With RPBE, we obtain for hcp Mg a bulk modulus B0 of 34 GPa. Measurements on it find a bulk modulus of 35.6 GPa (experimental value quoted from the AIP Handbook).

Calculations on Ga5Gd3O12 in Ia-3d with PBE0 yield a computed electronic band gap of 5.89 eV. Experiment gives it a band gap of 5.7 eV (garnet, 298 K).

With r2SCANh, we obtain for chalcopyrite CdSnAs2 in I-42d a cell length a of 6.127 Å and a lattice constant c of 11.985 Å. When CdSnAs2 (I-42d) is measured, a = 6.093 Å.

Calculations on hcp Lu with r2SCAN+D4 yield a bulk modulus B0 of 49 GPa. As measured, Lu (P63/mmc) has a bulk modulus of 47.6 GPa (hcp).

With r2SCAN+D4, we obtain for ZrS3 in P21/m a volume of 21.1 Å3/atom.

With r2SCAN+D3, we obtain for GdPd in Cmcm a volume of 22.4 Å3/atom. When GdPd (Cmcm) is measured, the volume is 22.41 Å³/atom (diffraction).

With revPBE, we obtain for PtSbY in F-43m a formation energy of -1.21 eV per atom.

With PBEsol, we obtain for gamma-CuI in F-43m a cell length a of 5.944 Å. As measured, CuI (F-43m) has a = 6.051 Å (marshite, sphalerite type, 299 K, X-ray diffraction).

With r2SCAN0, we obtain for Mg3Sb2 in P-3m1 (on the r2SCAN+rVV10 structure) a computed electronic band gap of 1.48 eV. Experiment gives it a band gap of 0.82 eV (α, 298 K).

With mTASK, we obtain for Y3Sc2Al3O12 in Ia-3d (on the r2SCAN structure) a computed minimum direct energy gap of 6.64 eV. In the lab, Y3Sc2Al3O12 (Ia-3d) shows a band gap of 6.0 eV (garnet, 298 K).

Calculations on helvite (Be3Mn4O12SSi3) with rVV10 yield a formation energy of -2.36 eV per atom.

With r2SCANh, we obtain for Pd2ZrSn in Fm-3m a volume of 17.8 Å3/atom.

With r2SCAN+rVV10, we obtain for monoclinic Ga2S3 in Cc (remark: the highest polar mode's) a long-wavelength transverse optical (TO) phonon frequency of 406 cm^-1. As measured, Ga2S3 (γ, F-43m) has a zone-centre TO phonon of 9.45 THz, or 315 cm⁻¹ (298 K, infrared reflectivity).

Calculations on Ag2BaS4Sn in I222 with SCAN yield a formation energy of -0.91 eV per atom.

Calculations on B2 TmZn with vdW-DF3-opt2 yield a formation energy of -0.38 eV per atom.

Calculations on Cr2O4Si in Fddd with rev-vdW-DF2 yield a local spin moment on Cr of 2.58 μB.

With r2SCAN0, we obtain for Mn5O12Si3 garnet a local spin moment on Mn of 4.42 μB.

Calculations on MoI2 in Cmce with PBE (remark: it relaxed far from the starting structure) yield a local spin moment on Mo of 0.00 μB.

Calculations on GaMo4S8 in F-43m with MS2 yield a computed electronic band gap of 0.39 eV.

With optB88-vdW, we obtain for O2Se in P4_2/mbc a volume of 14.9 Å3/atom. Measurements on it find a volume of 14.58 Å³/atom (139 K, diffraction).

With LDA, we obtain for GeO3Sr in Pm-3m an εs of 21.1. When GeO3Sr (Pm-3m) is measured, the static permittivity is 100 (perovskite, approximate, powder compact, capacitance at 100 kHz, decompressed high-pressure phase, far-IR reflectivity and capacitance).

With r2SCAN+D4, we obtain for Ga4S7Sn in Pc a cell length a of 7.268 Å, a b-axis length of 6.364 Å, a lattice constant c of 12.427 Å and a β of 106.56 deg. Experiment gives it a = 7.269, b = 6.361, c = 12.408 Å (293 K, X-ray diffraction, on the paper's own axes).

With HSEsol, we obtain for RhGe in Pnma a formation energy of -0.77 eV per atom. As measured, it has a formation enthalpy of -113.8 kJ/mol (direct synthesis calorimetry).

With r²SCAN, we obtain for rutile F2Mg in P4_2/mnm (remark: the highest of several in any direction) an ωLO(Γ) of 628 cm^-1.

With PBE, we obtain for FLi in Fm-3m a volume of 8.4 Å3/atom. In the lab, it shows a volume of 8.17 Å³/atom (diffraction).

With B3LYP, we obtain for cohenite (CFe3) a cell length a of 5.310 Å, a b-axis length of 6.508 Å and a lattice constant c of 4.816 Å. When it is measured, a = 5.085, b = 6.736, c = 4.514 Å (20 K, diffraction, on the paper's own axes).

With BEEF-vdW, we obtain for CsCl-type TlBr in Pm-3m (remark: without LO-TO splitting) an ω_max(Γ) of 24 cm^-1. When it is measured, the zone-centre TO phonon is 43 cm⁻¹ (table mostly at 300 K).

With SCAN, we obtain for AlCTa2 MAX phase a formation energy of -0.53 eV per atom.

Calculations on S4Tl3V in I-43m with r2SCAN+D3 yield a computed electronic band gap of 2.14 eV. In the lab, it shows a band gap of 1.8 eV.

Calculations on rock-salt BaSe in Fm-3m with r2SCAN+D3 yield a bulk modulus B0 of 40 GPa. Experimentally, it has a bulk modulus of 43.4 GPa.

With r2SCANh, we obtain for orthorhombic FeLuO3 in Pnma a cell length a of 5.539 Å, a b-axis length of 7.553 Å and a lattice constant c of 5.189 Å. In experiments on FeLuO3 (Pnma), a = 5.215, b = 5.554, c = 7.564 Å (orthorhombic perovskite, Pbnm setting, powder XRD, on the paper's own axes).

Calculations on zircon-type O4VYb with optB88-vdW yield a magnetization M of 0.17 μ_B/atom.